Calculated properties

Ti4C3Ge MAX phase, hafnium atom occupying a titanium lattice site (6-fold site), with 3.12% hafnium / DFT-r2SCAN / lattice constant a 3.097 Å / unit cell dimension c 22.79 Å / average bond length at the dopant site (6 nearest neighbors) 2.243 Å / volume change per atom 0.742 %
YbNiAl in #189 / DFT-r2SCAN / lattice constant a 6.796 Å / unit cell dimension c 3.939 Å / crystallographic density Dx 8.179 g cm⁻³ / average nearest-neighbor distance 2.665 Å / shortest interatomic distance 2.540 Å [experimental value: a = 6.961, c = 3.774 Å (hexagonal ZrNiAl type, 300 K, powder XRD)]
D019 Mg3Y in #194 / DFT-r2SCAN / lattice constant a 6.697 Å / unit cell dimension c 5.161 Å
Sc4C2SbTe in P-6m2 / DFT-r2SCAN / lattice constant a 3.494 Å / unit cell dimension c 13.70 Å
SrFeCoSi2 in #119 / DFT-PBEsol / lattice constant a 3.954 Å / unit cell dimension c 10.27 Å / crystallographic density Dx 5.346 g cm⁻³ / average nearest-neighbor distance 2.431 Å / shortest interatomic distance 2.244 Å
ScAl2N3 in #8 / DFT-r2SCAN / lattice constant a 11.67 Å / b lattice parameter 3.238 Å / unit cell dimension c 7.621 Å / β (conventional cell) 103.1 deg
Ga2Al3N3P2 in #160, magnesium atom occupying an aluminum lattice site (next to 1 N), substituted fraction x = 1/12 / DFT-r2SCAN / lattice constant a 3.378 Å / unit cell dimension c 43.06 Å / mean separation between the doped site and its nearest neighbour (NN) 1.989 Å / volume change per atom -0.198 %
cubic Laves phase CaRh2, cadmium atom occupying a calcium lattice site, substituted fraction x = 1/8 / DFT-r2SCAN / lattice constant a 7.489 Å / average bond length at the dopant site (16 nearest neighbors) 3.080 Å / volume change per atom -0.898 %
Co2Al5 in P63/mmc, Zn substituting for Co (6-fold site), 1 in 8 / DFT-r2SCAN / lattice constant a 7.723 Å / unit cell dimension c 7.463 Å / average bond length at the dopant site (6 nearest neighbors) 2.424 Å / volume change per atom 2.134 %
L12 Au3Cu, hafnium atom occupying a copper lattice site, substituted fraction x = 1/8 / DFT-r2SCAN / lattice constant a 4.034 Å / average bond length at the dopant site (12 nearest neighbors) 2.878 Å / volume change per atom 1.655 %
Au3Zn in Pm-3m / DFT-r2SCAN / lattice constant a 4.056 Å / crystallographic density Dx 16.33 g cm⁻³ / average nearest-neighbor distance 2.868 Å / average nearest-neighbor distance around Zn (CN = 12) 2.868 Å
LaAg2Al2 in #67 / DFT-r2SCAN / lattice constant a 6.292 Å / b lattice parameter 6.329 Å / unit cell dimension c 10.72 Å
Rh3Al in I4/mmm, Hg substituting for Al, 1 in 8 / DFT-r2SCAN / lattice constant a 3.845 Å / unit cell dimension c 7.496 Å / average bond length at the dopant site (12 nearest neighbors) 2.762 Å / volume change per atom 1.387 %
PdPt2NiGe2 in #156, iridium atom occupying a platinum lattice site (next to 4 Ge, 3 Pd and 3 Pt), substituted fraction x = 1/12 / DFT-r2SCAN / lattice constant a 4.003 Å / unit cell dimension c 6.491 Å / average bond length at the dopant site (10 nearest neighbors) 2.732 Å / volume change per atom -0.229 %
LiCuAl2Se4 in #82, zinc atom occupying a lithium lattice site, substituted fraction x = 1/8 / DFT-r2SCAN / lattice constant a 5.684 Å / unit cell dimension c 11.02 Å / average bond length at the dopant site (4 nearest neighbors) 2.474 Å / volume change per atom -0.022 %
MoReS2Te2 in #44 / DFT-r2SCAN / lattice constant a 7.026 Å / b lattice parameter 7.350 Å / unit cell dimension c 10.31 Å / crystallographic density Dx 7.505 g cm⁻³ / average nearest-neighbor distance 2.494 Å / shortest interatomic distance 2.342 Å
ordered In0.5Al2.5N2As in #146, boron atom occupying an aluminum lattice site (site 2 of 3), substituted fraction x = 1/10 / DFT-r2SCAN / lattice constant a 5.946 Å / unit cell dimension c 18.33 Å / average bond length at the dopant site (3 nearest neighbors) 1.554 Å / volume change per atom -1.823 %
InSiTe3 in #162, beryllium atom occupying an indium lattice site, substituted fraction x = 1/6 / rVV10 / lattice constant a 7.132 Å / unit cell dimension c 7.136 Å / average bond length at the dopant site (6 nearest neighbors) 2.838 Å / volume change per atom -2.627 %
zinc-blende GaSb in F-43m, S substituting for Sb, 1 in 16 / DFT-PBEsol / lattice constant a 6.095 Å / average bond length at the dopant site (4 nearest neighbors) 2.509 Å / volume change per atom -0.875 %
1T-silicon ditelluride in #164 / r2SCAN+rVV10 / lattice constant a 3.788 Å / unit cell dimension c 6.782 Å
ordered GaP0.6As0.4 in #8 / DFT-HSE06 / lattice constant a 13.02 Å / b lattice parameter 3.926 Å / unit cell dimension c 9.610 Å / crystallographic density Dx 4.596 g cm⁻³ / average nearest-neighbor distance 2.383 Å / β (conventional cell) 119.5 deg
Na6OTe2 in #164 / DFT-HSE06 / lattice constant a 6.822 Å / unit cell dimension c 5.207 Å / crystallographic density Dx 3.238 g cm⁻³ / average nearest-neighbor distance 2.489 Å / shortest interatomic distance 2.269 Å
Sc6As5Te in C2/m, Y substituting for Sc (site 2 of 2), 1 in 18 / DFT-r2SCAN / lattice constant a 6.822 Å / b lattice parameter 11.79 Å / unit cell dimension c 6.816 Å / average bond length at the dopant site (6 nearest neighbors) 2.861 Å / volume change per atom 1.108 %
MgCdSSe in Cm / DFT-r2SCAN / lattice constant a 13.84 Å / b lattice parameter 4.181 Å / unit cell dimension c 11.79 Å
Al4CO4 (aluminum tetraoxycarbide) in #36, selenium atom occupying a carbon lattice site, substituted fraction x = 1/6 / DFT-HSE06 / lattice constant a 5.666 Å / b lattice parameter 8.763 Å / unit cell dimension c 9.386 Å / average bond length at the dopant site (4 nearest neighbors) 2.408 Å / volume change per atom 4.458 %
Mg5Rh6Cu in #12, gold atom occupying a rhodium lattice site (next to 2 Cu, 6 Mg and 6 Rh), substituted fraction x = 1/12 / DFT-r2SCAN / lattice constant a 7.524 Å / b lattice parameter 13.05 Å / unit cell dimension c 4.344 Å / average bond length at the dopant site (14 nearest neighbors) 2.853 Å / volume change per atom 1.018 %
ordered Hg0.2Zn0.8S0.4Te0.6 in #8, antimony atom occupying a zinc lattice site (site 1 of 4), substituted fraction x = 1/12 / DFT-r2SCAN / lattice constant a 14.22 Å / b lattice parameter 4.146 Å / unit cell dimension c 10.49 Å / average bond length at the dopant site (4 nearest neighbors) 2.944 Å / volume change per atom 1.886 %
KN2O2SF5 in #11 / HSE06+D3 / lattice constant a 5.187 Å / b lattice parameter 5.467 Å / unit cell dimension c 10.55 Å
Au5Zn4Al in #123, nickel atom occupying a zinc lattice site (next to 1 Al, 8 Au and 5 Zn), substituted fraction x = 1/16 / DFT-r2SCAN (remark: doubtful: the k-mesh, or the interpolation on it, may be too coarse) / lattice constant a 3.218 Å / unit cell dimension c 15.07 Å
RbMgCrF6 in #149, potassium atom occupying a rubidium lattice site, with 25% potassium / DFT-HSE06 / lattice constant a 5.251 Å / unit cell dimension c 6.052 Å / average bond length at the dopant site (6 nearest neighbors) 2.771 Å / volume change per atom -1.465 %
ordered WS1.5Se0.5 in #1, tellurium atom occupying a sulfur lattice site (site 2 of 3), substituted fraction x = 1/18 / r2SCAN+D3(BJ) / lattice constant a 5.565 Å / b lattice parameter 6.422 Å / unit cell dimension c 6.655 Å / average bond length at the dopant site (3 nearest neighbors) 2.701 Å / volume change per atom 2.378 %
ordered AlP0.375As0.5Sb0.125 in #6 / DFT-r2SCAN / lattice constant a 6.565 Å / b lattice parameter 3.995 Å / unit cell dimension c 13.85 Å